DFT results

As measured, unstrained As2S3 (P-1) has a volume of 24.42 Å³/atom (diffraction). With rev-vdW-DF2, we obtain for As₂S₃ [#2] (uniaxially strained by +1% along [010]) a volume per atom of 24.3 Å³/atom.

Calculations on AlMnB [#12] (under biaxial strain of +2.4% in the (001) plane) with DFT (PBEsol) yield a volume per atom of 10.5 Å³/atom.

With SevenNet-0 (machine-learned potential), we obtain for HgSr₂PAs [#36] (remark: doubtful: it relaxed to a cell whose proportions differ from the given one's by over 8%) a volume per atom of 29.0 Å³/atom.

With MACE-MPA-0 (machine-learned potential), we obtain for AgNiCo₃Nb [#8] (Cm site ordering, fraction of unlike pairs = 33%) a volume per atom of 12.8 Å³/atom.